DFT results

According to r2SCAN+D3(BJ)-ATM, brookite TiO2 (space group Pbca) has a V/N of 10.7 Å³ per atom. Measurements on it find a volume of 10.72 Å³/atom (diffraction).

At the MACE-MPA-0 (machine-learned potential) level, V5Pd (space group Cmmm) shows a V/N of 13.6 Å³ per atom.

At the HSE12 level, NbTaMo4 (space group Cmm2) shows a V/N of 16.1 Å³ per atom.

According to SevenNet-0 (machine-learned potential), AlBiO3 (space group C2/m) has a V/N of 12.5 Å³ per atom.